Simulation summary

crystal & symmetry & system & functional & remark & result & measured \\
\hline
tetragonal PtCu$_2$In & I$\bar{4}$m2 & - & DFT-PBEsol & - & softest optical mode frequency at q = 0 (negative if unstable) 111.9 cm⁻¹; phonon resistivity ρ$_{ph}$ perpendicular to c at T = 300 K 8.762 μΩ-cm; phonon contribution to the c-axis resistivity at 300 K 5.171 μΩ-cm; dimensionless electron–phonon coupling λ$_{el}$-ph 0.262; electronic mean free path ℓ at 300 K 14.73 nm & - \\
monoclinic Ca$_2$In$_3$GaTe$_8$ & Pm & +3.6% biaxial strain in the (010) plane & DFT (r2SCAN) & - & mean atomic volume 36.1 Å³/atom & - \\
monoclinic Fr$_2$CsK$_3$Br$_6$ & C2/m & - & DFT-PBEsol & - & static relative permittivity 5.8 & - \\
berndtite (SnS$_2$) & P$\bar{3}$m1 & +4.5% shear strain between [11-20] and [1-100] & HSE06+D3(BJ) & - & calculated minimum direct band gap 2.733 eV & unstrained SnS2 (P-3m1): smallest direct gap 2.88 eV (optical measurement) \\
hexagonal Ga$_2$Sb & P6$_3$/mmc & - & hybrid DFT (HSE06) & doubtful & mean density of states in a window of roughly ±0.2 eV centred on E$_F$ 0.301 states/eV per atom & - \\
hexagonal NbNi$_6$Si & P$\bar{6}$m2 & on the lattice of NbNi6Ga & hybrid DFT (HSE06) & - & mean density of states in a window of roughly ±0.2 eV centred on E$_F$ 0.261 states/eV per atom & - \\
La2AgNiSb2 & P-6m2 & - & PET-OMat-S (machine-learned potential) & - & mean atomic volume 25.5 Å³/atom & - \\
orthorhombic SrMgAuSiGe & C222$_1$ & - & DFT-PBEsol & - & heat of formation -0.55 eV atom⁻¹ & - \\
In2GaAsSb2 & P-4m2 & - & HISS & - & m$_e$* 0.04 m0 & - \\
hexagonal RbZnP & P$\bar{6}$m2 & - & DFT-PBEsol & - & calculated minimum direct band gap 0.789 eV & - \\
Ga4SSe3Te2 & R3m & - & r2SCAN+D3(BJ) & - & softest optical mode frequency at q = 0 (negative if unstable) -76.44 cm⁻¹ & - \\
tetragonal Be$_2$ZnHgSe$_4$ & I$\bar{4}$ & - & PET-OMat-S (machine-learned potential) & - & elastic tensor component C$_{44}$ 40.15 GPa; polycrystalline Poisson's ratio ν (Hill average) 0.278; polycrystalline longitudinal sound velocity 4.191 km s⁻¹; speed of sound (shear waves, polycrystal) 2.324 km s⁻¹; elastic Debye temperature θ$_D$ 276.8 K & - \\
orthorhombic InGa$_2$P$_3$ & Pmm2 & - & GFN1-xTB (tight binding) & - & mean atomic volume 23.4 Å³/atom & - \\
stibnite Sb$_2$S$_3$ & - & - & rVV10 & - & mean atomic volume 25.5 Å³/atom & volume 24.30 Å³/atom (diffraction) \\
orthorhombic Fe$_2$MnPd & Cmmm & - & BLYP & not the ground state & net spin moment 2.34 μB per atom & - \\
monoclinic TeSe$_2$ & C2 & - & DFT (LDA) & - & calculated band gap E$_g$ 0.84 eV & - \\